| Crystal | Symmetry | Case | Theory | Remark | Atomic volume [Å3/atom] | experiment |
|---|---|---|---|---|---|---|
| BaSr3O4 | Pm-3m | -2% biaxial strain in the (001) plane | SevenNet-0 (machine-learned potential) | - | 18.4 | - |
| tetragonal ordered Mg₀.₈Cd₀.₂O | I4/m | - | PBEsol | - | 10.2 | - |
| Cd2HfSnO6 | R3 | +1.5% biaxial strain in the (0001) plane | MACE-MPA-0 (machine-learned potential) | - | 13.1 | - |
| monoclinic ordered Mg₀.₂₅Zn₀.₂₅Cd₀.₅S₀.₅Se₀.₅ | Pm | - | SevenNet-0+D3(BJ) (machine-learned potential) | - | 24.6 | - |
| orthorhombic Ag₂CdSiS₂Se₂ | Fmm2 | - | r2SCAN | - | 23.9 | - |
| rhombohedral AgGePSe | R3m | - | HSE06 | - | 23.0 | - |
| monoclinic SnPtS₂Te₂ | P2/m | uniaxial strain ε = -1.2% along [100] | rVV10 | doubtful: it relaxed to a cell whose proportions differ from the given one's by over 8% | 25.8 | - |
| LaCoGa3 | I4mm | - | r2SCAN | - | 18.7 | - |
| rhombohedral SnHfO₃ | R3m | - | r²SCAN-L | - | 14.3 | - |
| IrRh5Ni3 | P31m | - | r²SCAN+rVV10 | - | 12.8 | - |
| tetragonal LiZn₂AlO₄ | I-42m | - | HSE06 | - | 11.0 | - |
| tetragonal La₂PtNiB₂N₂ | P-4m2 | - | SCAN | - | 13.5 | - |
| AgAlSe2 | R-3m | - | MACE-MPA-0 (machine-learned potential) | - | 20.5 | AgAlSe2 (I-42d): volume = 23.83 Å³/atom (diffraction) |
| Al4NAs2Bi | I-4 | - | PET-OMAD-S (machine-learned potential) | - | 20.5 | - |
| hexagonal RuCu₃ | P-6m2 | - | HISS+SOC | - | 12.4 | - |
| orthorhombic ordered Ga₀.₂₅Al₀.₂₅In₀.₅P₀.₂₅As₀.₇₅ | Pmm2 | - | HSE06 | - | 24.9 | - |
| CsNaSe | P-6m2 | - | PET-OMAD-S (machine-learned potential) | - | 34.8 | CsNaSe (P4/nmm): volume = 33.56 Å³/atom (diffraction) |
| tetragonal ordered Hf₀.₅Zr₀.₅VSi | I4mm | - | r2SCAN | - | 16.1 | - |
| orthorhombic LaMgZn₂ | Amm2 | - | optPBE-vdW | - | 24.0 | - |
| tetragonal NbRuMo₂ | P4/mmm | - | r2SCAN | - | 15.6 | - |
| Cd3Hg3Se5Te | P3m1 | - | Stillinger-Weber (force field) | - | 28.8 | - |
| trigonal LiTlZrF₆ | P312 | (0001) plane strained biaxially by -3% | MACE-MPA-0 (machine-learned potential) | - | 17.6 | - |
| orthorhombic Ga₃P₂As | C222 | - | r2SCAN | - | 21.0 | - |
| trigonal silicon monophosphide | P-3m1 | (0001) plane strained biaxially by -0.5% | LDA | - | 19.6 | unstrained SiP (Cmc21): volume = 20.64 Å³/atom (293 K, diffraction) |
| rhombohedral MgSnSbBi | R3m | - | LDA | - | 34.6 | - |
| Hf4InPtN2 | P-6m2 | - | PET-OMat-S (machine-learned potential) | - | 16.1 | - |
| tetragonal BaB₂C₂ | I4/mcm | - | PBEsol | - | 13.0 | - |
| rhombohedral SrPdCuZn | R3m | - | BLYP | - | 23.2 | - |
| orthorhombic CdBe₄S₂Se₃ | Imm2 | uniaxial strain ε = +3% along [010] | r2SCAN | - | 18.3 | - |
| tetragonal LaIrSi₃ | I4mm | - | r2SCAN | - | 18.1 | volume = 17.99 Å³/atom (diffraction) |
| tetragonal SrRuRhP₂ | I-4m2 | - | HSE03 | - | 18.3 | - |
| orthorhombic MoRuNi₂ | Pmm2 | - | MACE-MPA-0 (machine-learned potential) | - | 12.7 | - |